Relaxed structures from a DFT study of Ir on La's site in La2O3 (P-3m1)

They can include metastable forms and reference structures, such as a clean host or a free molecule. Learned potentials proposed many of the starting structures, and made any amorphous part.

A periodic cell (IrLa47O72, charge +3, atomic moments summing to 2.7 μB), relaxed in r2SCAN:
120
Lattice="-11.8058 -6.8161 0 0 -13.6322 0 -7.8705 0 12.2532" pbc="T T T"
O -11.804 -19.856 0.144
O -10.355 -17.339 0.144
O -1.453 -10.527 0.144
O -11.797 -13.859 0.157
O -3.742 -13.516 0.157
O -8.068 -6.711 0.155
Ir -11.806 -18.18 1.256
La -9.891 -14.795 1.517
La -5.896 -14.77 1.492
La -11.806 -11.37 1.493
La -7.869 -11.364 1.529
La -3.887 -11.399 1.518
La -5.906 -7.952 1.491
La -1.914 -7.976 1.499
La -9.828 -7.897 1.518
La -7.915 -4.583 1.5
La -3.933 -4.547 1.48
La -1.975 -1.082 1.501
O -7.913 -15.931 2.024
O -3.892 -9.117 2.025
O -11.802 -9.042 2.024
O -5.942 -5.664 2.115
O -1.961 -5.727 2.117
O -3.898 -2.249 2.116
O -9.833 -12.542 2.151
O -5.867 -12.476 2.151
O -7.906 -9.073 2.151
O -13.254 -19.015 2.262
O -11.805 -16.508 2.261
O -10.357 -5.384 2.26
O -13.691 -14.802 3.841
O -13.786 -7.868 3.842
O -7.938 -4.602 3.84
O -9.919 -14.806 3.873
O -5.91 -14.778 3.89
O -11.806 -11.353 3.892
O -3.866 -11.416 3.874
O -5.892 -7.957 3.891
O -9.826 -7.868 3.874
O -3.934 -4.547 3.902
O -7.87 -11.364 4.003
La -7.886 -15.931 4.584
La -13.776 -12.51 4.58
La -9.872 -12.522 4.595
La -5.867 -12.519 4.595
La -11.818 -9.066 4.585
La -7.87 -9.05 4.594
La -3.906 -9.092 4.584
La -5.909 -5.673 4.578
La -3.922 -2.272 4.579
La -13.769 -19.328 4.74
La -11.82 -15.905 4.739
La -9.828 -5.671 4.739
O -11.806 -18.179 5.03
O -11.845 -13.652 6.059
O -7.88 -13.746 6.109
O -15.689 -13.64 6.074
O -13.793 -10.181 6.072
O -9.927 -10.164 6.11
O -5.803 -10.179 6.109
O -7.861 -6.776 6.058
O -5.932 -3.452 6.074
O -3.903 -0.03 6.059
O -14.032 -16.842 6.183
O -11.849 -7.142 6.185
O -9.533 -3.288 6.183
La -7.87 -11.363 7.544
La -15.754 -18.073 7.649
La -9.738 -14.813 7.648
La -13.748 -14.737 7.639
La -15.738 -11.364 7.624
La -11.804 -11.34 7.635
La -13.814 -7.951 7.639
La -9.922 -8.019 7.648
La -5.881 -7.964 7.637
La -7.85 -4.587 7.639
La -11.805 -4.548 7.608
La -5.922 -1.152 7.637
O -9.851 -12.507 8.219
O -5.889 -12.507 8.219
O -7.868 -9.075 8.219
O -11.751 -15.924 8.26
O -13.754 -12.445 8.32
O -15.796 -9.104 8.32
O -9.877 -5.721 8.261
O -5.861 -5.724 8.321
O -13.786 -5.63 8.261
O -15.707 -15.815 8.399
O -11.901 -9.107 8.4
O -7.807 -2.352 8.401
O -7.87 -11.362 9.891
O -13.661 -14.715 10.145
O -15.739 -11.363 10.092
O -13.876 -7.889 10.146
O -7.874 -4.671 10.147
O -11.804 -4.548 10.098
O -15.793 -18.097 10.16
O -17.696 -14.846 10.173
O -9.741 -14.768 10.16
O -11.747 -11.316 10.171
O -9.882 -8.04 10.159
O -17.778 -7.928 10.173
La -17.749 -19.286 10.67
La -11.724 -15.931 10.738
La -9.793 -12.48 10.67
La -7.875 -9.139 10.67
La -9.896 -5.741 10.737
La -13.793 -5.601 10.737
La -15.602 -15.806 10.754
La -17.648 -12.554 10.756
La -13.753 -12.422 10.755
La -15.817 -9.114 10.755
La -11.958 -9.023 10.755
La -7.851 -2.444 10.756
O -13.757 -17.038 12.226
O -15.738 -13.617 12.241
O -17.692 -10.238 12.242
O -13.789 -10.235 12.242
O -11.816 -6.809 12.229
O -9.84 -3.428 12.228

A periodic cell (IrLa47O72, charge -4), relaxed in r2SCAN:
120
Lattice="-11.8058 -6.8161 0 0 -13.6322 0 -7.8705 0 12.2532" pbc="T T T"
O -3.887 -13.64 0.005
O -3.96 -6.785 0.023
La -9.808 -14.841 1.524
La -5.818 -14.72 1.496
La -11.802 -11.381 1.505
La -7.855 -11.341 1.49
La -3.849 -11.318 1.528
La -9.88 -7.95 1.495
La -5.922 -7.905 1.498
La -1.998 -7.95 1.501
La -3.932 -4.523 1.493
La -7.919 -4.444 1.519
La -1.908 -1.079 1.534
O -11.877 -15.842 2.099
O -9.811 -12.486 2.145
O -7.885 -9.07 2.147
O -9.822 -5.745 2.078
Ir -10.806 -17.586 2.218
O -7.749 -15.808 2.16
O -5.877 -12.447 2.15
O -11.792 -9.122 2.196
O -3.967 -9.041 2.184
O -1.976 -5.671 2.174
O -5.901 -5.64 2.159
O -3.892 -2.262 2.182
O -2.11 -12.567 2.291
O -11.797 -11.394 3.949
O -7.859 -11.321 3.932
O -9.849 -7.915 3.949
O -5.942 -7.913 3.935
O -13.758 -14.767 3.962
O -9.814 -14.685 3.989
O -5.851 -14.72 3.957
O -3.97 -11.295 3.985
O -13.75 -7.984 4.005
O -7.802 -4.542 3.987
O -3.919 -4.534 3.954
La -11.744 -15.998 4.502
La -9.905 -5.559 4.489
La -13.867 -19.342 4.613
La -7.869 -15.889 4.589
La -13.759 -12.506 4.616
La -9.817 -12.467 4.607
La -5.908 -12.462 4.609
La -7.89 -9.04 4.608
La -3.952 -9.033 4.645
La -5.887 -5.667 4.615
La -3.928 -2.271 4.623
La -11.783 -9.104 4.651
O -11.933 -18.236 5.214
O -7.827 -13.569 6.126
O -3.945 -13.59 6.088
O -13.765 -10.25 6.138
O -9.808 -10.21 6.115
O -5.95 -10.183 6.148
O -3.928 -6.788 6.099
O -5.864 -3.376 6.113
O -11.785 -13.543 6.184
O -7.798 -6.861 6.174
O -9.574 -3.248 6.173
O -14.132 -16.831 6.257
O -11.8 -7.204 6.27
La -13.786 -14.777 7.609
La -9.819 -14.758 7.609
La -15.735 -11.332 7.628
La -13.708 -7.963 7.633
La -9.855 -7.959 7.645
La -11.807 -4.545 7.571
La -7.871 -4.5 7.596
La -15.742 -18.1 7.652
La -11.79 -11.411 7.669
La -7.858 -11.337 7.671
La -5.967 -7.915 7.671
La -5.877 -1.077 7.654
O -11.794 -15.922 8.228
O -13.762 -5.66 8.239
O -9.842 -5.658 8.24
O -13.8 -12.477 8.296
O -9.793 -12.478 8.332
O -5.909 -12.451 8.342
O -15.733 -9.065 8.274
O -5.887 -5.633 8.278
O -7.812 -2.22 8.303
O -15.805 -15.829 8.363
O -11.788 -9.165 8.366
O -7.877 -9.108 8.372
O -9.862 -14.763 10.032
O -13.705 -14.739 10.049
O -7.876 -4.547 10.034
O -15.7 -18.174 10.072
O -17.774 -14.678 10.09
O -11.805 -11.433 10.091
O -15.742 -11.325 10.068
O -17.661 -7.896 10.082
O -13.772 -7.91 10.059
O -9.828 -7.911 10.088
O -11.802 -4.54 10.111
O -7.866 -11.354 10.15
La -11.786 -15.901 10.72
La -15.746 -15.849 10.739
La -17.718 -12.454 10.739
La -13.783 -12.487 10.736
La -15.722 -9.046 10.731
La -13.771 -5.66 10.734
La -9.823 -5.663 10.726
La -7.859 -2.238 10.728
La -17.705 -19.249 10.837
La -9.802 -12.494 10.83
La -11.793 -9.115 10.756
La -7.865 -9.103 10.848
O -17.476 -16.867 11.958
O -10.1 -10.107 12.126
O -7.912 -0.291 12.123
O -13.706 -16.978 12.248
O -15.681 -13.575 12.2
O -17.712 -10.228 12.234
O -13.817 -10.179 12.211
O -15.702 -6.814 12.214
O -7.904 -6.753 12.245
O -9.823 -3.438 12.233

A periodic cell (IrLa47O72, charge -3, atomic moments summing to 0.9 μB), relaxed in r2SCAN:
120
Lattice="-11.8058 -6.8161 0 0 -13.6322 0 -7.8705 0 12.2532" pbc="T T T"
O -0.019 -6.871 0.008
O -1.971 -3.465 0.009
O -5.852 -3.398 0.016
La -9.856 -14.864 1.531
La -5.863 -14.764 1.5
La -11.811 -11.468 1.504
La -7.862 -11.39 1.493
La -3.933 -11.318 1.488
La -9.883 -8.012 1.512
La -1.942 -8.035 1.536
La -5.918 -7.939 1.504
La -3.921 -4.56 1.501
La -7.829 -4.507 1.485
La -1.897 -1.188 1.517
Ir -11.793 -19.354 1.986
O -9.728 -5.682 2.025
O -2.046 -12.487 2.062
O -7.82 -15.896 2.182
O -9.814 -12.543 2.155
O -5.884 -12.487 2.159
O -11.796 -9.249 2.18
O -7.852 -9.129 2.157
O -3.965 -9.077 2.198
O -5.889 -5.673 2.182
O -1.985 -5.728 2.18
O -3.926 -2.298 2.178
O -11.801 -15.772 2.298
O -5.862 -14.748 3.95
O -7.851 -11.39 3.941
O -3.902 -11.364 3.945
O -7.89 -4.556 3.945
O -13.815 -14.77 4.01
O -9.772 -14.765 3.993
O -11.798 -11.437 3.965
O -13.797 -8.005 3.965
O -9.794 -8.016 3.953
O -5.932 -7.94 3.962
O -3.939 -4.555 3.963
La -13.715 -19.347 4.497
La -9.888 -5.726 4.473
La -7.827 -15.909 4.643
La -11.787 -15.806 4.618
La -13.787 -12.504 4.626
La -9.812 -12.504 4.617
La -5.864 -12.497 4.616
La -11.797 -9.118 4.602
La -7.853 -9.125 4.611
La -3.959 -9.093 4.649
La -5.918 -5.685 4.62
La -3.941 -2.286 4.625
O -11.791 -18.1 4.968
O -11.777 -13.634 6.114
O -3.956 -13.632 6.131
O -13.777 -10.252 6.106
O -9.809 -10.274 6.115
O -5.908 -10.249 6.109
O -7.857 -6.849 6.141
O -3.97 -6.802 6.136
O -5.907 -3.413 6.1
O -7.808 -13.618 6.174
O -11.795 -7.103 6.156
O -14.033 -16.883 6.255
O -9.544 -3.224 6.269
La -11.796 -4.522 7.498
La -15.723 -18.153 7.643
La -13.804 -14.806 7.626
La -15.74 -11.361 7.634
La -13.734 -7.967 7.59
La -9.839 -7.962 7.612
La -7.887 -4.508 7.621
La -9.777 -14.781 7.668
La -11.777 -11.403 7.654
La -7.852 -11.379 7.689
La -5.948 -7.93 7.663
La -5.87 -1.081 7.693
O -11.781 -15.915 8.238
O -13.727 -5.672 8.216
O -9.867 -5.665 8.225
O -15.809 -15.876 8.337
O -13.776 -12.499 8.272
O -11.787 -9.152 8.296
O -15.738 -9.093 8.28
O -7.872 -9.129 8.328
O -5.897 -5.658 8.294
O -9.803 -12.491 8.351
O -5.899 -12.468 8.375
O -7.789 -2.241 8.384
O -13.733 -14.777 10.042
O -13.776 -7.937 10.012
O -9.819 -7.92 10.033
O -15.701 -18.193 10.087
O -9.83 -14.764 10.12
O -17.766 -14.724 10.076
O -15.734 -11.355 10.069
O -11.793 -11.417 10.083
O -17.655 -7.907 10.146
O -7.89 -4.575 10.08
O -11.796 -4.529 10.065
O -7.859 -11.376 10.17
La -15.761 -15.88 10.743
La -11.793 -15.91 10.721
La -17.706 -12.488 10.741
La -13.765 -12.521 10.73
La -15.705 -9.07 10.738
La -11.787 -9.095 10.721
La -13.741 -5.69 10.706
La -9.867 -5.685 10.711
La -7.885 -9.107 10.82
La -7.838 -2.286 10.769
La -17.691 -19.256 10.878
La -9.817 -12.471 10.862
O -17.466 -16.87 12.103
O -10.081 -10.057 12.106
O -11.851 -13.656 12.22
O -15.686 -13.606 12.206
O -17.702 -10.275 12.234
O -13.776 -10.208 12.228
O -15.629 -6.839 12.219
O -11.841 -6.794 12.214
O -7.853 -0.245 12.224

A periodic cell (IrLa23O36, atomic moments summing to 1.9 μB), relaxed in r2SCAN:
60
Lattice="7.8705 0 -6.1266 -3.9353 6.8161 -6.1266 3.9353 6.8161 6.1266" pbc="T T T"
O 3.966 6.919 -12.073
Ir 3.95 8.067 -10.345
O 3.941 9.044 -8.553
O 1.899 5.7 -8.4
O 5.924 5.697 -8.372
La 3.922 4.56 -7.691
La 1.978 7.935 -7.636
La 5.892 7.919 -7.601
O 5.637 3.591 -6.307
O 3.888 6.906 -6.233
O 7.804 6.871 -6.194
O 1.994 10.064 -6.159
O 5.791 10.14 -6.15
O 1.967 3.441 -6.111
O 0.065 6.841 -6.105
La 3.897 2.337 -4.673
La 5.84 12.382 -4.676
La -1.966 5.558 -4.631
La 5.936 5.61 -4.609
La 1.926 5.68 -4.584
La 7.855 8.985 -4.588
La 0.037 9.132 -4.647
La 3.904 9.059 -4.61
O 5.993 1.18 -4.173
O -2.025 7.979 -4.094
O 3.904 4.576 -3.954
O 7.937 4.777 -3.95
O 5.865 7.9 -3.956
O 7.837 11.271 -4.041
O -0.006 4.512 -3.925
O 1.952 7.941 -3.91
O 3.884 11.337 -3.947
O 4.002 2.23 -2.273
O 7.842 9.05 -2.173
O -0.048 9.085 -2.187
O 0 2.286 -2.114
O 1.925 5.687 -2.138
O 5.937 5.657 -2.136
O 3.923 9.087 -2.143
O 1.96 12.559 -2.075
O 9.918 5.71 -2.03
La 7.902 4.507 -1.635
La 3.937 4.527 -1.527
La 1.942 7.939 -1.5
La 5.879 7.925 -1.517
La 0.04 11.317 -1.499
La 3.931 11.362 -1.51
La 1.998 1.238 -1.424
La -0.023 4.533 -1.424
La 9.842 8.033 -1.411
O 2.326 3.469 -0.129
O 3.975 6.835 0.039
O 1.963 10.221 0.009
O 7.849 6.83 0.084
La 2.035 5.656 1.548
La 5.927 5.759 1.538
La 3.933 9.067 1.538
O 4.011 4.552 2.23
O 1.978 7.935 2.211
O 5.899 7.995 2.206

A periodic cell (IrLa23O36, charge +6, net moment 2 μB), relaxed in HSE06 with forces of up to 0.19 eV/Å left:
60
Lattice="7.8705 0 -6.1266 -3.9353 6.8161 -6.1266 3.9353 6.8161 6.1266" pbc="T T T"
O 5.366 7.898 -9.921
O 5.892 5.532 -8.161
O 1.818 5.745 -8.201
La 3.763 4.624 -7.644
La 5.896 7.826 -7.465
La 1.855 7.951 -7.397
O 2.245 10.188 -6.386
O 5.761 10.164 -6.334
O 3.957 6.986 -6.158
O 7.744 6.807 -6.058
O -0.139 6.948 -6.133
O 7.839 0.315 -5.991
O 2.113 3.411 -6.022
O 6.538 2.797 -5.822
Ir 7.876 1.831 -4.894
La 3.992 2.285 -4.595
La 5.892 5.94 -4.571
La 7.901 9.155 -4.583
La -2.011 5.554 -4.536
La 1.991 5.598 -4.53
La -0.214 8.882 -4.522
La 3.856 9.137 -4.541
La 5.831 12.569 -4.448
O 7.91 4.509 -3.99
O 0.001 4.581 -3.951
O 4.091 4.581 -4.021
O 1.888 7.901 -3.96
O 5.875 8.093 -3.904
O 3.888 11.399 -3.924
O 7.752 11.417 -3.926
O 6.469 1.185 -3.744
O 7.939 3.318 -3.501
O 0.051 2.253 -2.317
O 9.923 5.697 -2.288
O 3.979 2.301 -2.198
O 6.04 5.81 -2.196
O -0.101 8.909 -2.203
O 1.794 12.485 -2.208
O 7.944 9.174 -2.1
O 2.046 5.534 -2.029
O 3.867 9.105 -2.034
La 1.984 1.108 -1.624
La 4.197 4.585 -1.59
La 9.881 7.949 -1.628
La -0.073 11.167 -1.615
La 0.012 4.447 -1.507
La 1.944 7.88 -1.539
La 5.93 8.09 -1.483
La 3.768 11.395 -1.49
La 7.986 4.767 -1.242
O 8.135 6.808 0.044
O 1.793 10.385 0.037
O 3.952 6.748 0.105
O 1.382 2.757 0.299
La 2.136 5.831 1.43
La 5.833 5.671 1.541
La 4.02 9.108 1.469
O 3.886 4.348 1.98
O 6.022 7.939 2.085
O 1.99 7.992 2.069

A periodic cell (IrLa23O36, charge +5, net moment 1 μB), relaxed in HSE06 with forces of up to 0.29 eV/Å left:
60
Lattice="7.8705 0 -6.1266 -3.9353 6.8161 -6.1266 3.9353 6.8161 6.1266" pbc="T T T"
O 5.309 8.301 -10.001
O 5.882 5.702 -8.392
O 1.823 5.828 -8.33
La 3.779 4.67 -7.773
La 5.991 7.811 -7.482
La 1.781 8.06 -7.526
O 3.937 8.811 -7.083
O 7.8 6.533 -6.158
O 2.123 3.453 -6.137
O -0.219 7.048 -6.121
O 6.069 10.509 -6.113
O 7.869 0.625 -5.991
O 6.574 3.092 -5.978
O 4.035 6.655 -6.041
Ir 7.891 2.252 -4.883
La 3.883 2.299 -4.727
La -1.992 5.707 -4.69
La 2.001 5.596 -4.622
La -0.012 9.022 -4.597
La 3.958 9.056 -4.588
La 7.909 9.243 -4.622
La 5.821 12.566 -4.641
La 6.148 5.635 -4.515
O -0.043 4.595 -4.112
O 4.127 4.621 -4.127
O 1.984 7.904 -3.998
O 5.971 7.957 -3.987
O 3.875 11.348 -4.041
O 7.813 11.512 -3.989
O 6.518 1.537 -3.881
O 7.93 3.925 -3.832
O -0.018 2.274 -2.43
O 3.892 2.313 -2.355
O 9.798 5.662 -2.258
O 2.01 5.539 -2.23
O -0.019 8.93 -2.177
O 7.957 9.223 -2.181
O 1.854 12.523 -2.222
O 6.163 5.693 -2.133
O 3.954 9.071 -2.06
La 1.92 1.162 -1.698
La -0.021 4.506 -1.676
La 9.865 7.937 -1.656
La 4.121 4.615 -1.63
La 2.02 7.815 -1.564
La 6.007 8.019 -1.556
La -0.03 11.208 -1.596
La 3.816 11.381 -1.596
La 8.038 4.393 -1.433
O 5.487 3.382 -0.006
O 3.846 6.625 -0.044
O 1.858 10.406 0.015
O 1.351 3.048 0.138
O 8.196 7.018 0.072
La 3.903 9.099 1.368
La 5.766 5.632 1.467
La 1.957 5.657 1.478
O 1.922 7.912 1.996
O 5.901 7.946 1.96
O 3.833 4.451 2.147

A periodic cell (IrLa23O36, charge +4, net moment 2 μB), relaxed in HSE06 with forces of up to 0.17 eV/Å left:
60
Lattice="7.8705 0 -6.1266 -3.9353 6.8161 -6.1266 3.9353 6.8161 6.1266" pbc="T T T"
O 5.269 8.31 -10.01
O 5.923 5.721 -8.437
O 1.831 5.829 -8.31
La 3.818 4.695 -7.739
La 5.861 7.819 -7.473
La 1.881 8.07 -7.509
O 3.933 9.059 -7.226
O 2.169 3.418 -6.126
O 4.166 6.457 -6.057
O 7.82 6.487 -6.117
O -0.301 7.037 -6.095
O 6.092 10.559 -6.073
O 7.851 0.641 -6
O 6.547 3.095 -5.998
Ir 7.87 2.282 -4.892
La 3.913 2.241 -4.67
La -1.956 5.693 -4.694
La 2.117 5.559 -4.635
La 6.019 5.672 -4.578
La -0.023 8.99 -4.591
La 3.944 9.082 -4.643
La 7.907 9.259 -4.628
La 5.848 12.571 -4.629
O 0.014 4.589 -4.136
O 4.106 4.482 -3.97
O 2.003 7.892 -4.025
O 5.946 8.003 -4.017
O 3.871 11.354 -4.035
O 7.829 11.524 -3.985
O 6.492 1.538 -3.896
O 7.898 3.93 -3.871
O -0.004 2.285 -2.433
O 3.927 2.237 -2.287
O 9.827 5.691 -2.282
O 2.028 5.554 -2.208
O -0.045 8.898 -2.17
O 7.956 9.213 -2.198
O 1.833 12.499 -2.221
O 6.084 5.73 -2.143
O 3.94 9.089 -2.086
La 1.922 1.146 -1.666
La -0.011 4.525 -1.683
La 9.878 7.958 -1.659
La 4.11 4.575 -1.598
La 2.006 7.824 -1.572
La 6.004 8.041 -1.575
La -0.057 11.187 -1.607
La 3.812 11.393 -1.599
La 8.015 4.518 -1.431
O 3.842 6.644 -0.01
O 8.196 6.972 0.033
O 1.871 10.39 -0.002
O 1.345 3.058 0.129
O 5.496 3.371 0.061
La 3.924 9.09 1.371
La 5.737 5.614 1.477
La 1.933 5.679 1.464
O 1.928 7.934 1.997
O 5.921 7.921 1.988
O 3.807 4.421 2.138

A periodic cell (IrLa23O36, charge +3, net moment 3 μB), relaxed in HSE06:
60
Lattice="7.8705 0 -6.1266 -3.9353 6.8161 -6.1266 3.9353 6.8161 6.1266" pbc="T T T"
O 5.344 8.231 -9.997
O 5.92 5.69 -8.401
O 1.84 5.815 -8.31
La 3.812 4.669 -7.721
La 5.83 7.84 -7.541
La 1.906 8.069 -7.54
O 3.934 9.087 -7.202
O 2.104 3.444 -6.17
O 4.115 6.469 -6.075
O 7.834 6.498 -6.099
O -0.254 7.008 -6.101
O 6.115 10.551 -6.076
O 7.846 0.636 -6.007
O 6.468 3.11 -6.006
Ir 7.871 2.272 -4.896
La 3.977 2.242 -4.651
La -1.96 5.734 -4.652
La 2.083 5.581 -4.638
La 6.002 5.664 -4.609
La -0.062 9.008 -4.609
La 3.937 9.088 -4.643
La 7.899 9.237 -4.636
La 5.866 12.586 -4.609
O -0.006 4.586 -4.127
O 4.081 4.487 -3.983
O 1.993 7.904 -4.025
O 5.935 7.995 -4.025
O 3.879 11.365 -4.026
O 7.849 11.515 -3.984
O 6.428 1.482 -3.87
O 7.911 3.919 -3.87
O 0 2.272 -2.434
O 3.936 2.252 -2.275
O 9.821 5.689 -2.273
O 2.021 5.567 -2.203
O 6.087 5.722 -2.183
O -0.054 8.908 -2.182
O 7.942 9.191 -2.202
O 1.842 12.507 -2.202
O 3.937 9.09 -2.108
La 1.934 1.163 -1.646
La -0.006 4.501 -1.647
La 4.106 4.589 -1.595
La 1.998 7.846 -1.574
La 5.981 8.029 -1.573
La 9.878 7.968 -1.646
La -0.045 11.189 -1.595
La 3.827 11.389 -1.573
La 8.003 4.536 -1.413
O 5.512 3.425 0.048
O 3.902 6.681 -0.049
O 8.164 6.942 0.029
O 1.868 10.323 -0.045
O 1.428 3.068 0.12
La 3.935 9.088 1.374
La 5.759 5.63 1.488
La 1.919 5.658 1.476
O 1.934 7.924 2
O 5.942 7.936 2
O 3.814 4.446 2.143

A periodic cell (IrLa23O36, charge +2, net moment 2 μB), relaxed in HSE06 with forces of up to 0.20 eV/Å left:
60
Lattice="7.8705 0 -6.1266 -3.9353 6.8161 -6.1266 3.9353 6.8161 6.1266" pbc="T T T"
O 5.917 5.689 -8.379
O 1.855 5.802 -8.325
La 3.817 4.647 -7.712
La 5.842 7.863 -7.571
La 1.92 8.054 -7.575
O 3.935 9.083 -7.204
O 2.048 3.476 -6.205
O 4.079 6.467 -6.085
O 7.836 6.536 -6.099
O -0.232 6.988 -6.094
O 6.136 10.511 -6.083
O 7.84 0.548 -6.014
O 6.415 3.147 -6.006
Ir 7.871 2.271 -4.909
La 4.022 2.236 -4.628
La 2.059 5.599 -4.635
La 6.005 5.634 -4.613
La -1.985 5.77 -4.631
La -0.088 9.029 -4.617
La 3.936 9.086 -4.647
La 7.899 9.202 -4.63
La 5.898 12.601 -4.619
O -0.024 4.589 -4.113
O 4.057 4.486 -3.981
O 1.982 7.917 -4.03
O 5.926 7.982 -4.027
O 3.899 11.362 -4.031
O 7.86 11.487 -3.979
O 6.36 1.45 -3.885
O 7.913 3.999 -3.879
O -2.476 8.199 -3.889
O -0.001 2.277 -2.424
O 3.928 2.256 -2.248
O 2.008 5.584 -2.197
O 6.067 5.719 -2.195
O 9.825 5.69 -2.248
O -0.048 8.928 -2.201
O 7.937 9.169 -2.192
O 1.865 12.507 -2.195
O 3.936 9.089 -2.132
La 1.91 1.167 -1.612
La -0.006 4.489 -1.616
La 4.087 4.597 -1.585
La 1.998 7.865 -1.57
La 5.964 8.021 -1.567
La 9.896 7.976 -1.613
La -0.033 11.205 -1.586
La 3.847 11.378 -1.574
La 7.981 4.529 -1.448
O 3.954 6.716 -0.081
O 1.872 10.265 -0.077
O 5.532 3.459 0.04
O 8.133 6.927 0.032
O 1.491 3.109 0.114
La 3.935 9.09 1.386
La 1.892 5.619 1.5
La 5.792 5.644 1.493
O 1.947 7.908 2.016
O 5.951 7.953 2.016
O 3.828 4.47 2.145

A periodic cell (IrLa23O36, charge +1, net moment 3 μB), relaxed in HSE06:
60
Lattice="7.8705 0 -6.1266 -3.9353 6.8161 -6.1266 3.9353 6.8161 6.1266" pbc="T T T"
O 4.027 9.14 -8.624
O 5.905 5.759 -8.424
O 1.963 5.733 -8.248
La 3.956 4.564 -7.651
La 1.95 7.994 -7.736
La 5.951 7.937 -7.593
O 5.688 3.719 -6.256
O 5.834 10.129 -6.263
O 4.091 6.936 -6.172
O 2.119 10.144 -6.161
O 1.938 3.438 -6.074
O 0.011 6.819 -6.06
O 7.796 6.863 -6.118
La -2.02 5.607 -4.684
La 0.158 9.041 -4.667
La 3.921 2.349 -4.565
La 1.896 5.642 -4.578
La 5.86 5.697 -4.64
La 3.989 9.074 -4.602
La 7.899 9.076 -4.566
La 5.943 12.58 -4.583
Ir 8.683 2.761 -4.211
O -2.076 8.017 -4.154
O 7.883 4.464 -4.061
O 7.85 11.329 -3.95
O 4 11.357 -3.965
O 5.663 1.099 -3.906
O -0.038 4.528 -3.937
O 3.909 4.61 -3.89
O 2.026 7.9 -3.942
O 5.935 7.954 -3.908
O 9.815 5.693 -2.272
O 0.022 9.008 -2.289
O 5.943 5.659 -2.177
O 2.001 12.47 -2.203
O 0.01 2.271 -2.125
O 3.95 9.079 -2.138
O 7.902 9.058 -2.132
O 3.846 2.347 -1.997
O 1.926 5.618 -2.048
La -0.02 11.334 -1.579
La 1.901 1.055 -1.465
La -0.137 4.538 -1.474
La 3.991 4.626 -1.519
La 1.98 7.945 -1.518
La 5.943 7.957 -1.51
La 3.97 11.348 -1.534
La 7.917 4.599 -1.429
La 9.88 7.936 -1.443
O -0.024 13.303 -0.193
O 7.891 6.713 -0.076
O 3.917 6.823 0.019
O 1.925 10.218 0.015
O 1.702 3.306 0.32
La 5.981 5.697 1.536
La 2.061 5.79 1.494
La 3.968 9.1 1.532
O 3.985 4.528 2.031
O 2.004 7.975 2.201
O 5.925 7.952 2.198

A periodic cell (IrLa23O36, net moment 2 μB), relaxed in HSE06 with forces of up to 0.21 eV/Å left:
60
Lattice="7.8705 0 -6.1266 -3.9353 6.8161 -6.1266 3.9353 6.8161 6.1266" pbc="T T T"
O 3.985 9.121 -8.56
O 5.909 5.768 -8.402
O 1.972 5.722 -8.262
La 1.986 7.999 -7.771
La 3.957 4.556 -7.661
La 5.915 7.979 -7.633
O 5.667 3.705 -6.265
O 4.081 6.921 -6.16
O 5.842 10.134 -6.232
O 2.095 10.165 -6.151
O 1.924 3.435 -6.085
O 7.815 6.86 -6.105
O -0.005 6.791 -6.033
La -2.008 5.625 -4.665
La 0.128 9.092 -4.665
La 3.913 2.337 -4.577
La 1.886 5.662 -4.583
La 5.855 5.683 -4.642
La 3.976 9.069 -4.609
La 7.895 9.054 -4.58
La 5.941 12.556 -4.601
Ir 8.748 2.796 -4.21
O -2.056 8.031 -4.162
O 7.892 4.466 -4.087
O 3.997 11.348 -3.956
O 7.86 11.319 -3.954
O 5.641 1.065 -3.943
O -0.036 4.521 -3.919
O 3.892 4.601 -3.9
O 2.013 7.917 -3.944
O 5.924 7.941 -3.911
O 9.815 5.686 -2.25
O 0.024 9.022 -2.27
O 5.931 5.638 -2.19
O 2.018 12.496 -2.175
O -0.015 2.263 -2.113
O 1.918 5.646 -2.079
O 7.884 9.05 -2.144
O 3.947 9.078 -2.147
O 3.871 2.333 -2.033
La -0.003 11.343 -1.563
La 7.908 4.548 -1.476
La 3.951 4.606 -1.511
La 1.974 7.95 -1.515
La 5.929 7.934 -1.511
La 3.973 11.354 -1.525
La 1.9 1.102 -1.421
La -0.104 4.522 -1.436
La 9.854 7.931 -1.442
O -0.029 13.3 -0.185
O 7.85 6.719 -0.075
O 3.936 6.81 0.01
O 1.943 10.214 0.018
O 1.846 3.377 0.208
La 2.074 5.737 1.497
La 6.001 5.717 1.548
La 3.951 9.101 1.544
O 4.03 4.561 2.093
O 1.998 7.958 2.199
O 5.906 7.97 2.211

A periodic cell (IrLa23O36, charge -1, net moment 1 μB), relaxed in HSE06 with forces of up to 0.11 eV/Å left:
60
Lattice="7.8705 0 -6.1266 -3.9353 6.8161 -6.1266 3.9353 6.8161 6.1266" pbc="T T T"
O 3.953 6.861 -12.082
Ir 3.944 7.982 -10.323
O 3.939 9.04 -8.573
O 1.906 5.695 -8.346
O 5.934 5.706 -8.325
La 3.932 4.572 -7.682
La 1.993 7.955 -7.667
La 5.883 7.963 -7.654
O 5.624 3.6 -6.301
O 3.892 6.942 -6.222
O 2.035 10.122 -6.187
O 5.787 10.143 -6.186
O 1.939 3.446 -6.105
O 0.059 6.853 -6.113
La 3.924 2.343 -4.638
La -1.996 5.643 -4.589
La 5.926 5.647 -4.612
La 1.923 5.715 -4.593
La 7.866 9.009 -4.594
La 3.911 9.104 -4.624
La 0.008 9.151 -4.63
La 5.89 12.468 -4.623
O 5.914 1.171 -4.112
O -1.957 7.984 -4.066
O 3.9 4.599 -3.959
O 5.873 7.934 -3.964
O 7.844 11.269 -4.007
O -0.003 4.545 -3.915
O 7.926 4.845 -3.948
O 1.95 7.979 -3.931
O 3.896 11.379 -3.938
O 3.98 2.266 -2.23
O 1.934 5.726 -2.165
O 5.927 5.686 -2.16
O -0.028 9.125 -2.185
O 3.928 9.11 -2.166
O 7.847 9.06 -2.176
O 0.005 2.312 -2.094
O 1.964 12.58 -2.082
O 9.905 5.73 -2.043
La 7.891 4.511 -1.648
La 3.935 4.56 -1.531
La 5.884 7.944 -1.519
La 1.948 7.98 -1.517
La 0.033 11.359 -1.49
La 3.927 11.375 -1.505
La 1.996 1.247 -1.418
La -0.003 4.565 -1.427
La 9.841 8.05 -1.41
O 2.308 3.55 -0.136
O -0.014 6.899 -0.061
O 3.981 6.871 0.032
O 1.968 10.225 -0.009
O 7.804 6.878 0.057
La 5.94 5.781 1.543
La 2.027 5.694 1.555
La 3.945 9.106 1.555
O 4.008 4.585 2.228
O 1.992 7.973 2.223
O 5.897 8.013 2.23
